With DFT-PBE, we obtain for rhombohedral Re2Os5B4 in #160 an atomic volume of 11.6 Å^3/atom. Calculations on KMgPO4 in I-4 with DFT-r2SCAN yield an electronic dielectric permittivity εel (r2SCAN meta-GGA) of 2.19. Calculations on orthorhombic ZrMoB2 in #26 with DFT-r2SCAN yield a ΔEf of -0.71 eV atom⁻¹. With r2SCANh, we obtain for HfW2O8 in C2/c a calculated band gap Eg of 4.84 eV. Calculations on orthorhombic Ba4Pd5Zn3 in #38 with DFT-r2SCAN yield an atomic volume of 22.7 Å^3/atom. With r2SCAN+rVV10, we obtain for orthorhombic CaPd3Cu2As3 in #63 a ρ of 7.70 g/cc, an energy above the convex hull of competing phases of 87 meV per atom, an energy of cohesion of 4.13 eV atom⁻¹ and a density of states at the Fermi energy of 0.46 per eV per atom. Calculations on tetragonal TlCuTe in #129 with DFT-r2SCAN yield a ΔEf of -0.17 eV atom⁻¹. Calculations on monoclinic La2Pt in #14 with DFT-r2SCAN yield a shear modulus G of 13 GPa and a Young modulus of 37 GPa. Calculations on Ca2(CN2)Te in P2/m with DFT-r2SCAN yield an electronic dielectric permittivity εel (r2SCAN meta-GGA) of 4.47. Calculations on KTlNi2Cl6 in Fm-3m with r2SCAN+rVV10 yield a total magnetic moment per atom of 0.00 μ_B/atom. Calculations on rhombohedral HgNiO2 in #166 with r2SCAN+U yield a max. atomic moment of 1.69 Bohr magnetons, a saturation magnetic polarisation Js of 0.00 T and a magnetic energy difference ΔE = E_other − EFM (lowest-energy other order) of -14 meV per magnetic atom. Calculations on the (103) surface of YCu2Ga2 in I4/mmm with DFT-r2SCAN yield an E_vac − EF of 4.20 eV. Calculations on trigonal YNiI in #164 with r2SCAN+rVV10 yield a ρ of 5.75 g/cc, an energy above the convex hull of competing phases of -7 meV per atom, an energy of cohesion of 4.53 eV atom⁻¹ and a density of states at the Fermi energy of 0.65 per eV per atom. With DFT-PBE, we obtain for CeCoSi in P4/nmm (no spin) a ΔEf of -0.63 eV atom⁻¹. With DFT-r2SCAN, we obtain for rhombohedral Co2Cr3MoO8 in #166 an atomic volume of 10.6 Å^3/atom. With r2SCAN+rVV10, we obtain for CoI2 in I-42d a max. atomic moment of 2.39 Bohr magnetons, a saturation magnetic polarisation Js of 0.00 T and a magnetic energy difference ΔE = E_other − EFM (lowest-energy other order) of -55 meV per magnetic atom. Calculations on TlAuTe in Pmma with rev-vdW-DF2 yield a total magnetic moment per atom of 0.00 μ_B/atom. As measured, Cs2MnCl4 (I4/mmm) has an ordered moment of 4.9 μB (α (low-temperature, K2NiF4 type), for Mn, 4.2 K, neutron diffraction). With DFT-PBE, we obtain for Cs2MnCl4 in I4/mmm a max. atomic moment of 4.30 Bohr magnetons, a saturation magnetic polarisation Js of 0.00 T and a magnetic energy difference ΔE = E_other − EFM (lowest-energy other order) of -63 meV per magnetic atom. With r2SCAN+rVV10, we obtain for Ag2WSe4 in I-4 a ΔEf of -0.18 eV atom⁻¹. Calculations on orthorhombic U4O11 in #65 with r2SCAN+U yield a max. atomic moment of 0.88 Bohr magnetons, a saturation magnetic polarisation Js of 0.00 T and a magnetic energy difference ΔE = E_other − EFM (lowest-energy other order) of -10 meV per magnetic atom. As measured, Ni0.75Pd0.25 (alloy, Fm-3m) has a saturation moment per atom of 0.59 μB. With DFT-r2SCAN, we obtain for L12 Ni3Pd a max. atomic moment of 0.88 Bohr magnetons, a saturation magnetic polarisation Js of 0.67 T, an unsigned degree of spin polarisation at EF of 78 % and a magnetic energy difference ΔE = E_other − EFM (lowest-energy other order) of 95 meV per magnetic atom. Calculations on monoclinic Ta4RhB4 in #12 with DFT-PBE yield an atomic volume of 11.7 Å^3/atom. With DFT-HSE06, we obtain for monoclinic Cs2AgAuS2 in #12 a calculated direct gap Eg^dir of 3.11 eV. Measurements on Co2ZrSn (Fm-3m) find a Curie temperature of 444 K (L2_1). Calculations on Heusler Co2ZrSn (transition: Curie) with PBE force theorem, Monte Carlo yield a Curie temperature TC from force-theorem exchange parameters of 422 K. Calculations on AlSeI in P3m1 with a learned potential, which relaxed it where DFT didn't yield a volume V from ML-potential-only geometry optimization of 26.21 Å^3/atom, a formation energy ΔEf predicted by a machine-learned interatomic potential (MLIP) for its own relaxed structure of -0.887 eV atom⁻¹ and a MLIP E_hull (MLIP-relaxed structure) of 84 meV per atom. Experiment gives KAl(SO4)2 (P321) a volume of 12.72 Å³/atom (diffraction). With DFT-r2SCAN, we obtain for trigonal KAl(SO4)2 in #147 an atomic volume of 12.8 Å^3/atom. With DFT-r2SCAN, we obtain for tetragonal LiGdCl4 in #88 a bulk modulus K of 42 GPa. Calculations on tetragonal Li2NiTiO4 in #139 with r2SCAN+U yield a total magnetic moment per atom of 0.00 μ_B/atom. With DFT-PBE, we obtain for hexagonal TmRu3B2 in #191 a shear modulus G of 108 GPa and a Young modulus of 280 GPa. Calculations on monoclinic Bi2Ge7Te10 in #8 with DFT-HSE06 yield a calculated direct gap Eg^dir of 0.95 eV. With DFT-r2SCAN, we obtain for monoclinic BaLaI4 in #15 a ΔEf of -1.88 eV atom⁻¹. With DFT-HSE06, we obtain for MgBe2F6 in C2 a ΔEf of -3.45 eV atom⁻¹.